We ran vdW-DF-C09 on VMoSe4 (P-6m2) and found that its volume is 20.3 Å³ per atom.
When SrBi2O6 (P-31m) is calculated with r²SCAN, the volume is 16.0 Å³ per atom. Experimentally, it has a volume of 15.77 Å³/atom (diffraction).
When NbTa2Ge2 (P4/mbm) is calculated with MS-PBEl, the volume is 16.5 Å³ per atom.
We ran DFT-LDA on Hg2Zn3Se2Te3 (R3m) and found that its volume is 27.6 Å³ per atom.
We ran PET-MAD-S 1.6 (machine-learned potential) on Ge3C (P3m1) and found that its volume is 17.0 Å³ per atom.
We ran GGA-PBEsol on MgGeAs2O8 (C2/m) and found that its volume is 11.4 Å³ per atom.
We ran HSE12s on Cu2Na4PSb (Amm2) and found that its volume is 22.4 Å³ per atom.
We ran HSE12s on NaCl-type SnSe (+2.4% [110] uniaxial strain) and found that its volume is 27.2 Å³ per atom. In experiments on unstrained SnSe (Fm-3m), the volume is 27.27 Å³/atom (diffraction).
We ran r²SCAN on Mg3BeP2N6 (P1) and found that its volume is 10.0 Å³ per atom.
We ran GFN1-xTB (tight binding) on In3AlP4 (P3m1) and found that its volume is 25.2 Å³ per atom.
When kawazulite (Bi2Te2Se) (-1.5% [1-100] uniaxial strain) is calculated with r2SCAN+D3(BJ), the volume is 32.8 Å³ per atom.
When NiWTi2 (Fm-3m) is calculated with r2SCAN+rVV10, the volume is 14.5 Å³ per atom.
When CaZrF6 (R-3) is calculated with PET-OMAD-S (machine-learned potential), the volume is 19.2 Å³ per atom.
We ran r2SCAN+D4+SOC on AgSbSe (C2/m) and found that its volume is 25.4 Å³ per atom.
When VMn2O4 (C2/m) is calculated with GGA-PBEsol (remark: not the ground state), the volume is 11.8 Å³ per atom.
When Sn7S2Se2Te3 (C2/m) is calculated with optPBE-vdW, the volume is 29.8 Å³ per atom.